* Ge2Sb2Se5 (P-3m1, #164), two-dimensional crystal, 1 layer: r2SCAN+rVV10 energy of formation -0.2 eV/atom
* CoCu3 (Fm-3m, #225): EAM (force field) lowest optical phonon at the zone centre (negative if imaginary) 185.1 cm⁻¹
* Hf2Au(110) surface (I4/mmm, #139), 4.5 Å film: DFT-PBEsol mean distance to the nearest neighbour 2.761 Å, distance between the film's outermost nuclei 2.086 Å, shortest distance between two atoms 2.761 Å
* α-quartz germanium oxide(0001) surface (P3221, #154), 5.7 Å film: DFT-PBE calculated smallest direct gap 1.978 eV; vs measured: bulk GeO2 (hexagonal, quartz type, P3121): band gap = 6.6 eV
* ReVS3Te (Pmn21, #31): MACE-MPA-0+D3(BJ) (machine-learned potential) volume 19 Å³/atom
* SiGe5N8 (Pm), neutral Cu interstitial, 28-atom cell, from the pure elements: MACE-MPA-0 (machine-learned potential) defect formation energy 2.0 eV
* SrCaSbI (P4/mmm): PBE+D4 lowest optical phonon at the zone centre (negative if imaginary) 40.80 cm⁻¹
* BaAlBO3F2 (P-62c, #190), K_{Ba} defect, 1 in 6: DFT-PBEsol lattice constant a 4.882 Å, lattice constant c 9.407 Å, mean distance from the doped site to its 12 nearest neighbours 2.951 Å, change in volume per atom 0.927 %
* Cd3Zn2S2Se3 (Cm, #8): PET-OMAD-S (machine-learned potential) energy of formation -0.6 eV/atom
* ScSb3Se2Te4 (Pm, #6), two-dimensional crystal, 1 layer: PBE+D3(BJ) hole mass (harmonic mean over directions) 0.713 m_e
* Ga3Al3As3Sb2P (P31m, #157): MACE-MPA-0+D3(BJ) (machine-learned potential) energy of formation -0.3 eV/atom
* monoclinic yttrium niobate: DFT-PBE lattice constant a 7.140 Å, lattice constant b 11.09 Å, lattice constant c 5.128 Å, β of the conventional cell 132.0 °; vs measured: a = 7.645, b = 10.999, c = 5.317 Å (structure refinement by Weitzel & Schröcke, on the paper's own axes)
* cubic titanium monocarbide(001) surface, 17.2 Å film: DFT-PBEsol density of states within about 0.2 eV of the Fermi level 0.127 states/eV per atom
* MgZnSiO4 (Imma, #74), neutral Si_{Mg} defect, 28-atom cell: HSEsol calculated widest gap near the Fermi level 2.253 eV, calculated gap between filled and empty levels 1.963 eV
* ordered PtGe0.5Si0.5(100) surface (Pmn21, #31), 7.3 Å film: DFT-PBEsol surface energy 1.5 J/m2
* LaNi2Si2 (I4/mmm), (100) surface, 4.1 Å film: DFT-PBE (remark: doubtful: it includes the strain energy of another functional's geometry) surface energy 1.5 J/m2
* anatase-type zirconium oxide (I41/amd, #141), neutral V_{Zr} defect, 30-atom cell: DFT-PBEsol mean outward shift of the defect site's first shell of neighbours 0.208 Å, largest shift of a host atom 0.362 Å
* beta-GaAlO3(100) surface, 5.8 Å film: DFT (LDA) surface energy 0.9 J/m2
* RuIrCo(11-20) surface (P3m1, #156), 6.6 Å film: DFT (LDA) density of states within about 0.2 eV of the Fermi level 1.383 states/eV per atom, spin polarisation near the Fermi level -10.49 %, largest spin moment on one atom 1.484 μB
* GeSi2N4 (Cc, #9), Sb_{Ge} defect, 1 in 4: DFT-PBEsol (remark: doubtful) lattice constant a 6.548 Å, mean distance from the doped site to its 4 nearest neighbours 2.065 Å, change in volume per atom 3.591 %
* WMoGeSi3(110) surface (P4mm, #99), 9.1 Å film: DFT-PBEsol mean distance to the nearest neighbour 2.536 Å, distance between the film's outermost nuclei 7.322 Å, shortest distance between two atoms 2.481 Å
* TiVO4(100) surface (Cmmm, #65), 9.7 Å film: DFT-PBEsol density of states within about 0.2 eV of the Fermi level 0.350 states/eV per atom, spin polarisation near the Fermi level 91.24 %, largest spin moment on one atom 0.726 μB
* MnP-type nickel germanide(010) surface, 3.5 Å film: DFT (LDA) work function 4.7 eV
* tetragonal Ba-122(101) surface, 3.7 Å film: MACE-MPA-0 (machine-learned potential) surface energy 0.9 J/m2